First-principles data

At the PET-OMat-S (machine-learned potential) level, cubic Hf2MoTi in No. 225 shows a shear modulus (Hill average) of 21.64 GPa, a Young's modulus (Hill average) of 61.15 GPa, an elastic constant C11 of 132.1 GPa, an elastic constant C12 of 110.1 GPa, an elastic constant C44 of 33.95 GPa and a Poisson's ratio (Hill average) of 0.413.
According to PET-OMat-S (machine-learned potential), tetragonal Ba2NbO6Ti in No. 123 has a shear modulus (Hill average) of 95.41 GPa, a Young's modulus (Hill average) of 239.1 GPa, an elastic constant C11 of 292.9 GPa, an elastic constant C12 of 96.66 GPa, an elastic constant C13 of 96.81 GPa and an elastic constant C33 of 287.4 GPa.
At the PBE+U level, Li2ZrWO6 in P4/m shows a shear modulus (Hill average) of 81.79 GPa, a Young's modulus (Hill average) of 203.9 GPa, an elastic constant C11 of 205.4 GPa, an elastic constant C12 of 101.2 GPa and an elastic constant C13 of 47.08 GPa.
According to MACE-MPA-0 (machine-learned potential), orthorhombic GePb2SSe2 in No. 71 has a shear modulus (Hill average) of 23.93 GPa, a Young's modulus (Hill average) of 62.01 GPa, a Poisson's ratio (Hill average) of 0.295, a longitudinal speed of sound in a polycrystal of 3.442 km/s, a transverse speed of sound in a polycrystal of 1.854 km/s and an elastic Debye temperature of 205.6 K.
According to MACE-MPA-0 (machine-learned potential), tetragonal O6Pb2SnTi in No. 123 has a shear modulus (Hill average) of 80.81 GPa, a Young's modulus (Hill average) of 207.7 GPa, an elastic constant C11 of 274.2 GPa, an elastic constant C12 of 109.2 GPa, an elastic constant C13 of 106.2 GPa and an elastic constant C33 of 259.2 GPa.
According to PET-OMat-S (machine-learned potential), hexagonal AlC2V3 in No. 194 has a shear modulus (Hill average) of 144.7 GPa, a Young's modulus (Hill average) of 344.8 GPa, an elastic constant C11 of 358.8 GPa, an elastic constant C12 of 73.95 GPa, an elastic constant C13 of 112.9 GPa and an elastic constant C33 of 364.6 GPa.
Experimentally, GaSb (F-43m) has a shear modulus of 34 GPa (polycrystal, 298 K) and a Young's modulus of 85 GPa (polycrystal, 298 K). According to PBE, wurtzite GaSb in P63mc (remark: doubtful) has a shear modulus (Hill average) of 25.84 GPa, a Young's modulus (Hill average) of 63.88 GPa, an elastic constant C11 of 73.78 GPa, an elastic constant C12 of 27.60 GPa, an elastic constant C13 of 14.55 GPa and an elastic constant C33 of 102.9 GPa.
According to MACE-MPA-0 (machine-learned potential), orthorhombic ordered Hf0.5Zr0.5NbO4 in No. 21 has a shear modulus (Hill average) of 32.29 GPa, a Young's modulus (Hill average) of 89.80 GPa, a Poisson's ratio (Hill average) of 0.390, a longitudinal speed of sound in a polycrystal of 5.556 km/s, a transverse speed of sound in a polycrystal of 2.356 km/s and an elastic Debye temperature of 330.0 K.
According to SevenNet-0 (machine-learned potential), trigonal Hf2O9Sr3Ta in No. 164 has a shear modulus (Hill average) of 72.59 GPa, a Young's modulus (Hill average) of 189.0 GPa, an elastic constant C11 of 250.5 GPa, an elastic constant C12 of 104.7 GPa, an elastic constant C13 of 121.8 GPa and an elastic constant C33 of 233.4 GPa.
At the PET-OMat-S (machine-learned potential) level, trigonal AsCd2I in No. 156 shows a shear modulus (Hill average) of 5.27 GPa, a Young's modulus (Hill average) of 15.09 GPa, an elastic constant C11 of 49.77 GPa, an elastic constant C12 of 29.06 GPa, an elastic constant C13 of 25.24 GPa and an elastic constant C33 of 68.15 GPa.
At the rVV10 level, GeSb2S4 in R3m shows a shear modulus (Hill average) of 23.13 GPa, a Young's modulus (Hill average) of 58.09 GPa, an elastic constant C11 of 91.19 GPa, an elastic constant C12 of 31.14 GPa and an elastic constant C13 of 24.09 GPa.
According to PET-OMAD-S (machine-learned potential), rhombohedral ordered HgS0.5Te0.5 in No. 160 has a shear modulus (Hill average) of 11.85 GPa, a Young's modulus (Hill average) of 32.74 GPa, an elastic constant C11 of 65.92 GPa, an elastic constant C12 of 34.80 GPa, an elastic constant C13 of 33.75 GPa and an elastic constant C33 of 81.13 GPa.
According to PET-OMat-S (machine-learned potential), Hf4BNS2 in P-3m1 has a shear modulus (Hill average) of 105.2 GPa, a Young's modulus (Hill average) of 257.7 GPa, an elastic constant C11 of 270.6 GPa, an elastic constant C12 of 90.98 GPa, an elastic constant C13 of 93.19 GPa and an elastic constant C33 of 312.0 GPa.
Measurements on Al (Fm-3m) find a shear modulus of 26 GPa (bulk), a Young's modulus of 68.9 GPa (fcc, 298 K), a C11 of 106.75 GPa (single crystal, 298 K), a C12 of 62.6 GPa (single crystal, 293 K, ultrasonic), a C44 of 28.5 GPa (single crystal, 293 K, ultrasonic) and a Poisson's ratio of 0.34. According to EAM (force field), Al in Fm-3m has a shear modulus (Hill average) of 25.67 GPa, a Young's modulus (Hill average) of 69.12 GPa, an elastic constant C11 of 104.7 GPa, an elastic constant C12 of 59.98 GPa, an elastic constant C44 of 28.17 GPa and a Poisson's ratio (Hill average) of 0.346.
At the MACE-MPA-0 (machine-learned potential) level, orthorhombic NbO6Ti2 in No. 21 shows a shear modulus (Hill average) of 11.00 GPa, a Young's modulus (Hill average) of 31.30 GPa, a Poisson's ratio (Hill average) of 0.422, a longitudinal speed of sound in a polycrystal of 5.821 km/s, a transverse speed of sound in a polycrystal of 2.132 km/s and an elastic Debye temperature of 258.4 K.
At the PET-OMat-S (machine-learned potential) level, orthorhombic ordered AlP0.75As0.25 in No. 38 shows a shear modulus (Hill average) of 44.74 GPa and a Young's modulus (Hill average) of 112.9 GPa.